Computed values

Within PET-MAD-S 1.6 (machine-learned potential), Ta3NbC4 (Pm-3m) is found to have an average volume per atom of 11 Å³ per atom.

omega-phase Zr was studied in PBEsol, where its average volume per atom equals 22 Å³ per atom. Experimentally, Zr (Im-3m) has a volume of 23.72 Å³/atom (diffraction).

Within r2SCAN, YC6 (Pm-3m) (remark: doubtful) is found to have an average volume per atom of 10 Å³ per atom.

AgCuAl2 (P-6m2) was studied in EAM (force field) (remark: doubtful: it relaxed to a cell whose proportions differ from the given one's by over 8%), where its average volume per atom equals 16 Å³ per atom.

AlCu (R-3m) was studied in WC, where its average volume per atom equals 13 Å³ per atom. As measured, AlCu (C2/m) has a volume of 14.03 Å³/atom (diffraction).

Within r2SCAN, rock-salt AgCl (Fm-3m) is found to have an average volume per atom of 21 Å³ per atom. In the lab, it shows a volume of 21.33 Å³/atom (diffraction).

Within r2SCAN, ZrW2 (Fd-3m) is found to have an average volume per atom of 18 Å³ per atom. Experimentally, it has a volume of 18.36 Å³/atom (diffraction).

Mo2PtCu (P4mm) was studied in PBEsol, where its average volume per atom equals 14 Å³ per atom.

Within PBEsol, HfZrN2 (P4/mmm) is found to have an average volume per atom of 12 Å³ per atom.

VFeSb (F-43m) was studied in LDA, where its average volume per atom equals 15 Å³ per atom.

Within LDA, 2H-SnS2 ((0001) plane strained biaxially by +1.5%) is found to have an average volume per atom of 22 Å³ per atom.

Within LDA, theta-Al2Cu (I4/mcm) is found to have an average volume per atom of 14 Å³ per atom. Measurements on Al2Cu (I4/mcm) find a volume of 14.96 Å³/atom (diffraction).

Zn2STe (P3m1) (at 2 GPa) was studied in PET-OMat-S+D3(BJ) (machine-learned potential), where its average volume per atom equals 23 Å³ per atom.

SnSi3 (P-4m2) (-1.6% uniaxial strain parallel to [100]) was studied in r2SCAN, where its average volume per atom equals 23 Å³ per atom.

Within PBE, rhombohedral Sb (under an applied pressure of 2 GPa) is found to have an average volume per atom of 30 Å³ per atom. As measured, Sb (R-3m) at ambient pressure has a volume of 30.14 Å³/atom (diffraction).

Within PBE, AlB2-type ScB2 is found to have an average volume per atom of 10 Å³ per atom. Experimentally, it has a volume of 10.08 Å³/atom (diffraction).